First-principles data

Q: What does SevenNet-l3i5 (machine-learned potential) give for FeNO₂Sr in #123 (at 2.5 GPa)?
A: The volume is 11.7 Å³ per atom.

Task: estimate the MACE-MPA-0 (machine-learned potential) result for klockmannite cupric selenide.
Answer: volume 20.6 Å³ per atom
Measurements on CuSe (P63/mmc) find a volume of 19.31 Å³/atom (diffraction).

Q: What does PBEsol give for LiAgF4 in P21/c?
A: The volume is 13.4 Å³ per atom.

Q: What does PBE give for ordered Na₀.₂₅Rb₀.₇₅H in #47 (+1% uniaxial strain along [010])?
A: The volume is 24.3 Å³ per atom.

Task: estimate the r2SCAN result for ordered Co₂Si₀.₂₅Ge₀.₇₅ in #187.
Answer: volume 11.0 Å³ per atom

Task: estimate the PBE result for wurtzite beryllium monoxide in #186 (+0.5% biaxial strain in the (0001) plane).
Answer: volume 7.0 Å³ per atom
Experiment gives unstrained BeO (P63mc) a volume of 6.90 Å³/atom (diffraction).

Task: estimate the PBE result for K2PtBr4 in P4/mmm (+0.8% biaxial strain in the (001) plane).
Answer: volume 36.4 Å³ per atom

Task: estimate the PBEsol result for MoNiP₂ in #164 (-0.8% biaxial strain in the (0001) plane).
Answer: volume 13.0 Å³ per atom